Simulation summary

compound & symmetry & system & method & remark & result & experiment \\
\hline
In₃GaAlN₅ & R3m, No. 160 & - & GFN1-xTB (tight binding) & without LO-TO splitting & top zone-centre optical mode 518 cm⁻¹ & - \\
Hg₄Mg₂SeTe₅ & Cm, No. 8 & - & GGA-PBEsol & - & Θ_D (elastic) 147.7 K & - \\
Zr₂TiAu & P4/mmm, No. 123 & ε_biax = -1.6% in the (100) plane & PET-OMat-S (machine-learned potential) & - & mean atomic volume 19.8 Å3/atom & - \\
BaAl₄GeSi₂ & P4/mmm, No. 123 & - & r²SCAN & - & density of states within about 0.2 eV of the Fermi energy 0.409 states/eV per atom & - \\
PbHg₄Se₂Te₃ & R3m, No. 160 & - & HSE & - & theoretical band gap 0.00 eV & - \\
Ta₂AlC MAX phase & - & ε_biax = -1% in the (112̄0) plane & r²SCAN & - & density of states within about 0.2 eV of the Fermi energy 0.308 states/eV per atom; E(ε) − E(0) 3.648 meV per atom; mean in-plane stress σ_∥ (positive = tensile) -4.043 GPa & - \\
BaSr₂In₃Sn₃H₃ & R3, No. 146 & - & PET-OMat-S (machine-learned potential) & - & Voigt–Reuss–Hill shear modulus 21.82 GPa; VRH Young's modulus 54.09 GPa; maximum zone-centre phonon frequency ω_max of the modelled cell 1081 cm⁻¹; excess enthalpy over a mechanical mixture of P3m1 BaInSnH and P3m1 SrInSnH 0.460 meV per atom; Poisson's ratio (Hill) 0.240; aggregate compressional wave velocity V_P 3.422 km/s & - \\
NbCoSi & P4/nmm, No. 129 & - & r²SCAN & - & c-axis resistivity scaling figure of merit (ρ_0λ) 26.78 10⁻¹⁶ Ω m² & - \\
TaPd₂ & Cmcm, No. 63 & - & r²SCAN & doubtful & formation enthalpy -0.45 eV per atom & - \\
Mg₂Nb₂IBr₇ & Cm, No. 8 & - & BEEF-vdW & - & density of states within about 0.4 eV of the Fermi energy 0.453 states/eV per atom & - \\
chalcopyrite LiInTe₂ & - & ε_biax = +1.6% in the (110) plane & HSE & - & theoretical band gap 2.18 eV & unstrained LiInTe2 (chalcopyrite, I-42d): band gap = 1.46 eV \\
CaTiO₃ & R3̄, No. 148 & - & HSE & - & mean atomic volume 12.1 Å3/atom & CaTiO3 (Pnma): volume = 11.17 Å³/atom (298 K, diffraction) \\
ZnGa₂SiN₄ & I4̄2m, No. 121 & - & HSE & - & theoretical minimum direct energy gap 3.981 eV & - \\
Hf₃ZrSn₂ & P4̄m2, No. 115 & ε_biax = -1.5% in the (001) plane & HSE & - & lowest ω_opt(Γ) (< 0 if imaginary) 66.85 cm⁻¹ & - \\
LaAuAs & P63/mmc & - & PET-MAD-S 1.6 (machine-learned potential) & without LO-TO splitting & top zone-centre optical mode 154 cm⁻¹ & - \\
Ag₂Hg₂P₂Se₅S₃ & P1, No. 1 & - & rMS-RPBEl & doubtful: it includes the strain energy of another functional's geometry & formation enthalpy -0.08 eV per atom & - \\